crystal; space group; system; theory; remark; result; measured
intermetallic TiW2Mo4Al; R3m, rhombohedral; +2% [0001] uniaxial strain; EAM (force field); -; volume 16.4 Å^3/atom; -
BeZnSi2As4; I-42m; -; DFT (LDA); -; me* 0.16 m_0; -
Bi2GeN; P6_3/mmc, hexagonal; -; SCAN; doubtful: it includes the strain energy of another functional's geometry; ΔEf 0.79 eV/atom; -
N-Nb2O5; -; -3.6% isotropic strain within the (001) plane; r²SCAN+D3(BJ)-ATM; doubtful: the cell isn't fully relaxed; volume 13.2 Å^3/atom; unstrained Nb2O5 (C2/c): volume 11.91 Å³/atom (diffraction)